Simulation summary

At the r2SCAN+U level, LiCaCu2Cl6 (space group P-1) shows a calculated direct gap Eg^dir of 0.28 eV.
At the r2SCAN+rVV10 level, C14H10ClP (space group P21, No. 4) shows a calculated direct gap Eg^dir of 3.53 eV.
At the HSE06 level, erythrosiderite (K2FeCl5·H2O) shows a calculated direct gap Eg^dir of 3.20 eV.
In experiments on BiSI (Pnma), the smallest direct gap is 1.63 eV (room-temperature photoluminescence peak) and the band gap is 1.5 eV (powder, room-temperature diffuse reflectance). At the HSE06 level, demicheleite-(I) (BiSI) (space group Pnma, No. 62) shows a calculated direct gap Eg^dir of 2.50 eV, a calculated E_gap with SO coupling of 1.67 eV and a calculated Eg^dir (with SOC) of 1.69 eV.
At the r2SCAN+U level, Sr2CrNbO6 (space group C2/m) shows a calculated direct gap Eg^dir of 2.54 eV.
According to HSE06, Sr2PbMnO6 (space group P21/c, No. 14) has a calculated direct gap Eg^dir of 1.88 eV and a calculated E_gap with SO coupling of 1.64 eV.
At the HSE06 level, Rb3Sr2TaO6 (space group C2/m, No. 12) shows a calculated direct gap Eg^dir of 4.86 eV, a calculated E_gap with SO coupling of 4.85 eV and a calculated Eg^dir (with SOC) of 4.86 eV.
At the GW (G₀W₀@r2SCAN) level, Al4TiO8 (space group C2/m, No. 12) shows a calculated direct gap Eg^dir of 5.20 eV, a quasi-particle pole strength at the valence band top of 0.76 and a quasiparticle residue at the bottom of the conduction band of 0.76.
At the HSE06 level, BaCu6Te6Se (space group P2, No. 3) shows a calculated direct gap Eg^dir of 0.28 eV, a calculated E_gap with SO coupling of 0.23 eV and a calculated Eg^dir (with SOC) of 0.29 eV.
At the r2SCAN+U level, Ca2LaFe3O8 (space group Pmc21, No. 26) shows a calculated direct gap Eg^dir of 2.55 eV.
According to r²SCAN, Er3SiO4(SeO3)2F (space group Pnna) (remark: 4f levels left out) has a calculated direct gap Eg^dir of 4.74 eV.
According to HSE06, CoNb2(P2O7)3 (space group P21/c, No. 14) has a calculated direct gap Eg^dir of 2.45 eV.
At the HSE06 level, C34H32N4O8Zn2 (space group P-1) shows a calculated direct gap Eg^dir of 4.23 eV and a calculated E_gap with SO coupling of 4.21 eV.
At the HSE06 level, Na2HgTe2 (space group Ibam, No. 72) shows a calculated direct gap Eg^dir of 1.70 eV, a calculated E_gap with SO coupling of 1.04 eV and a calculated Eg^dir (with SOC) of 1.47 eV.
According to r2SCAN+rVV10, C9H10AgNO3 (space group P21, No. 4) has a calculated direct gap Eg^dir of 3.63 eV.
According to r2SCAN+rVV10, Bi2MgSe4 (space group Fd-3m, No. 227) has a calculated direct gap Eg^dir of 2.09 eV and a calculated E_gap with SO coupling of 1.12 eV.
According to HSE06, YBiMoO6 (space group P-31c) has a calculated direct gap Eg^dir of 2.43 eV, a calculated E_gap with SO coupling of 1.68 eV and a calculated Eg^dir (with SOC) of 2.15 eV.
At the r2SCAN+rVV10 level, WMo2Te2Se4 (space group P3m1) shows a calculated direct gap Eg^dir of 0.66 eV and a calculated E_gap with SO coupling of 0.55 eV.
At the r²SCAN level, Pr2(C2O4)(HPO3)2·4H2O (space group P-1, No. 2) (remark: 4f levels left out) shows a calculated direct gap Eg^dir of 4.28 eV.
At the r2SCAN+rVV10 level, NaLiSn2I6 (space group R3, No. 146) shows a calculated direct gap Eg^dir of 1.83 eV and a calculated E_gap with SO coupling of 1.54 eV.
According to HSE06, HoHO (space group F-43m, No. 216) (remark: 4f levels left out) has a calculated direct gap Eg^dir of 5.48 eV.
At the HSE06 level, Ba3CoSb2O9 (space group P-3m1, No. 164) shows a calculated direct gap Eg^dir of 1.53 eV and a calculated E_gap with SO coupling of 1.46 eV.
According to HSE06, KUCl4 (space group C2/c, No. 15) has a calculated direct gap Eg^dir of 0.85 eV.
At the HSE06 level, Mg6MnSe8 (space group Fm-3m, No. 225) shows a calculated direct gap Eg^dir of 1.04 eV.
According to HSE06, Ce2Br2Cl3 (space group C2/m, No. 12) has a calculated direct gap Eg^dir of 1.15 eV.
At the HSE06 level, Rb2KIrBr6 (space group Fm-3m) shows a calculated direct gap Eg^dir of 3.06 eV, a calculated E_gap with SO coupling of 2.84 eV and a calculated Eg^dir (with SOC) of 2.84 eV.
According to HSE06, CsSrIrH6 (space group P312) has a calculated direct gap Eg^dir of 3.74 eV, a calculated E_gap with SO coupling of 3.36 eV and a calculated Eg^dir (with SOC) of 3.38 eV.
At the HSE06 level, Cs2PdCdH6 (space group Fm-3m, No. 225) shows a calculated direct gap Eg^dir of 1.98 eV and a calculated E_gap with SO coupling of 1.92 eV.
According to r²SCAN, CaMgNbO4F (space group C2/c, No. 15) has a calculated direct gap Eg^dir of 5.36 eV.
At the HSE06 level, CaYAgS3 (space group C2/m, No. 12) shows a calculated direct gap Eg^dir of 1.63 eV and a calculated E_gap with SO coupling of 1.58 eV.
According to r2SCAN+rVV10, Rb2PbGeCl6 (space group P1, No. 1) has a calculated direct gap Eg^dir of 1.95 eV and a calculated E_gap with SO coupling of 1.37 eV.
According to HSE06, CuZnP (space group R3m) has a calculated direct gap Eg^dir of 0.83 eV, a calculated E_gap with SO coupling of 0.15 eV and a calculated Eg^dir (with SOC) of 0.82 eV.